LaFeRhSi2 (I-4m2)
functional: r²SCAN
shear modulus G: 68 GPa
Young's modulus: 170 GPa

tetragonal Ba2MnCd2As2O2 (I4/mmm, tetragonal)
functional: r²SCAN
calculated smallest direct gap: 1.20 eV

olivine-type sodium lutetium germanate
functional: r²SCAN0
low-frequency dielectric constant: 8

rhombohedral NiHfF6 (R-3, rhombohedral)
functional: HSE
remark: relaxed again into space group Fm-3m, with a volume 14% larger than its try's, with a line 85% as strong at 676 cm⁻¹
wavenumber of the most intense Raman band calculated with HSE06: 253 1/cm

monoclinic LiLa2IrO6 (P2_1/c, monoclinic)
functional: r²SCAN
bulk modulus B0: 106 GPa

rhombohedral Sn5Te6 (R-3m, rhombohedral)
functional: r²SCAN, from the elastic constants
polycrystalline longitudinal sound velocity: 2.61 km s⁻¹
shear-wave speed in the polycrystal: 1.29 km s⁻¹
elastic Debye temperature: 131 K

chalcopyrite copper gallium sulfide (I-42d, tetragonal), temperature: 300, mass of: S, mass: 127.6
functional: Boltzmann equation in the hybrid HSE06, with S's mass set to 127.6
orientationally averaged κph at room temperature from the BTE with HSE06 force constants and an artificial mass for one element: 9.64 W/m-K
lattice thermal conductivity along the most conductive direction at room temperature from the Boltzmann transport equation (HSE06, atomic mass of one element changed): 10.43 W/m-K
lowest directional κL at room temperature from the HSE06 phonon Boltzmann transport equation with one element's mass modified: 9.24 W/m-K
ratio of maximum to minimum directional lattice thermal conductivity at room temperature from the Boltzmann transport equation with HSE06 and a modified atomic mass for one element: 1.13
average isotopically pure lattice thermal conductivity at room temperature (BTE, HSE06, atomic mass of one element changed): 9.73 W/m-K
HSE06-BTE average phonon linewidth normalized by frequency at room temperature with mass substitution on one element: 1.61 %

triclinic NiTaO3 (P-1, triclinic)
functional: Boltzmann equation in r²SCAN+U
proportion of κ_lat carried by intermode tunnelling at room temperature calculated with r2SCAN+U: 2.69 %
mode-averaged phonon linewidth normalized by frequency at room temperature in r2SCAN with a Hubbard U correction: 2.0 %

hexagonal MnAl2Si (P6_3/mmc, hexagonal)
functional: Meep, on r²SCAN
polarization extinction ratio (PER) of the wire grid at 365 nm: 48.7 dB
pass-axis transmittance of the wire grid at 365 nm: 54 %

hexagonal MgHgIn (P-62m, hexagonal)
functional: Meep, on r²SCAN
polarization extinction ratio (PER) of the wire grid at 365 nm: 26.2 dB
pass-axis transmittance of the wire grid at 365 nm: 82 %

orthorhombic SrPtSb2 (Cmcm, orthorhombic)
functional: r²SCAN+rVV10
cell volume per atom: 27 A^3/atom

orthorhombic SmMnSi2 (Cmcm, orthorhombic)
functional: r²SCAN
remark: 4f moments left out
largest local moment: 3.10 Bohr magnetons
magnetisation μ0M: 0.00 T
spin polarization ratio at the Fermi energy (absolute value): 0.00 %
lowest energy among non-FM spin configurations, referenced to FM: -44 meV per magnetic atom
expt.: net moment 0.475 μB/atom (extrapolated to infinite field, at 4.2 K, by magnetic measurements, on a polycrystal)